DFT results

Formula & Symmetry & Case & Method & Remark & Result & expt. \\
\hline
NbAg3 & #221 & - & r2SCAN meta-GGA & - & volume 18 Å³ per atom & - \\
ScMnIr4 & #216 & - & SevenNet-0 (machine-learned potential) & not the ground state & lowest optical phonon at the zone centre (negative if imaginary) 33.70 cm⁻¹ & - \\
Fe3Sn4 & #12 & at 4.5 GPa & DFT (PBEsol) & - & net magnetic moment 0.0 μB per atom & - \\
RuO4 & C2/c & - & rev-vdW-DF2 & - & mean electron effective mass 2.44 electron masses & - \\
Ta5Mn4Ir & #123 & uniaxial strain ε = -1.2% along [110] & DFT (PBEsol) & - & volume 14 Å³ per atom & - \\
Co4Al3Si & R3 & +5.4% shear strain between [1-100] and [0001] & HSE06 hybrid DFT & - & density of states within about 0.2 eV of the Fermi level 0.421 states/eV per atom; energy relative to the unstrained cell 11.44 meV/atom; shear stress 6.106 GPa & - \\
SrAuP & #119 & - & DFT (PBEsol) & - & lowest optical phonon at the zone centre (negative if imaginary) 58.17 cm⁻¹ & - \\
Ba2ZnO3 & #164 & - & vdW-DF-C09 & - & hole mass (harmonic mean over directions) 0.947 m_e & - \\
MnFe2Pt2Ni5 & #123 & uniaxial strain ε = -1% along [100] & CHGNet 0.3.0 (machine-learned potential) & - & volume 12 Å³ per atom & - \\
1T-Gd2CCl2 & #164 & - & r2SCAN+SOC & - & net magnetic moment 2.8 μB per atom & - \\
AuIn2SnBi & #156 & -1.5% equibiaxial strain in (0001) & BLYP & - & volume 32 Å³ per atom & - \\
MgY3Sn2 & P4/mmm & - & PET-MAD-S 1.6 (machine-learned potential) & without LO-TO splitting & highest zone-center phonon frequency 205 cm⁻¹ & - \\
Fe3Co2Al3 & #160 & at 3 GPa & DFT (PBEsol) & - & volume 11 Å³ per atom & - \\
Cd3Zn3S2Se4 & #6 & +1.6% equibiaxial strain in (001) & GLLB-SC & - & mean electron effective mass 0.12 electron masses & - \\
PbGe6Se3Te4 & #160 & - & TM & - & mean electron effective mass 0.35 electron masses & - \\
GaAl3N2P2 & P3m1 & -0.75% biaxial strain in the (11-20) plane & r2SCAN meta-GGA & - & strain normal to the (11-20) plane 0.582 % & - \\
SrPtBr6 & R-3 & on the lattice of SrNiBr6 & PBE0-1/3 & - & calculated band gap 3.8 eV & - \\
Ba2SnO2S2 & #11 & - & DFT (PBEsol) & - & mean electron effective mass 0.49 electron masses & - \\
LaPdGa2 & #63 & - & r2SCAN meta-GGA & - & formation energy -0.9 eV per atom & - \\
Sn4HgSe5 & #139 & in the Pb4HgSe5 lattice & GAM & - & density of states within about 0.2 eV of the Fermi level 0.339 states/eV per atom & - \\
TiPtSe4 & #10 & - & rev-vdW-DF2 & - & formation energy -0.7 eV per atom & - \\
HfMoZr4N6 & #6 & uniaxial strain ε = -1.2% along [001] & DFT (PBEsol) & - & density of states within about 0.4 eV of the Fermi level 0.337 states/eV per atom; energy relative to the unstrained cell 1.660 meV/atom; uniaxial stress, positive in tension -3.866 GPa & - \\
ordered In0.1Ga0.1Al0.8As0.4P0.6 & #6 & - & evGW@r2SCAN & - & calculated band gap 2.1 eV & - \\
iron trigallide (FeGa3) & #136 & uniaxial strain ε = +0.75% along [100] & HSE06 hybrid DFT & - & lattice constant c 6.441 Å; density 7.088 g/cm³; mean distance to the nearest neighbour 2.357 Å; shortest distance from Fe to its first shell of neighbours 2.339 Å; longest distance from Fe to its first shell of neighbours 2.749 Å; mean transverse strain -0.206 % & unstrained FeGa3 (P42/mnm): a = 6.262, c = 6.556 Å \\
CuAu-type NiPt & - & - & r2SCAN meta-GGA & - & density of states within about 0.2 eV of the Fermi level 1.090 states/eV per atom; mean Fermi velocity 3.940 10⁵ m/s; spin polarisation near the Fermi level -65.43 %; largest spin moment on one atom 0.883 μB & Ni0.5Pt0.5 (alloy, Fm-3m): ordered moment 0.28 μB (for Ni, magnetic diffuse neutron scattering) \\
NiCu3Al3 & R3m & - & DFT (PBEsol) & - & volume 13 Å³ per atom & - \\
Bi2SbTe3 & #164 & uniaxial strain ε = -4.5% along [0001] & vdW-DF3-opt1 & - & uniaxial stress, positive in tension -1.723 GPa & - \\
epsilon-indium(III) sulfide & - & uniaxial strain ∥ [11-20]: +1%, transverse dimensions constant & r2SCAN meta-GGA & - & hole mass (harmonic mean over directions) 0.717 m_e; energy relative to the unstrained cell 0.869 meV/atom; uniaxial stress, positive in tension 1.293 GPa & - \\
TlPb2F5 & I4/mmm & on the lattice of CsPb2F5 & DFT (PBEsol) & - & calculated band gap 3.5 eV & - \\
Ta3Mn8Mg & #156 & - & MACE-MPA-0 (machine-learned potential) & without LO-TO splitting & highest zone-center phonon frequency 285 cm⁻¹ & - \\
rock-salt hafnium mononitride & #225 & - & HSE06 hybrid DFT & - & density of states within about 0.2 eV of the Fermi level 0.265 states/eV per atom; mean Fermi velocity 12.40 10⁵ m/s; shear modulus (Hill average) 169.0 GPa; Young's modulus (Hill average) 423.8 GPa; elastic constant C11 618.8 GPa; elastic constant C12 121.2 GPa & shear modulus 174 GPa (rock salt), Young's modulus 420 GPa (ceramic, 298 K, stoichiometric, porosity unknown), C11 679 GPa (rock salt), C12 119 GPa (rock salt) \\
In4Ga2P3As3 & #115 & - & LAK & doubtful: it includes the strain energy of another functional's geometry & formation energy -0.4 eV per atom & - \\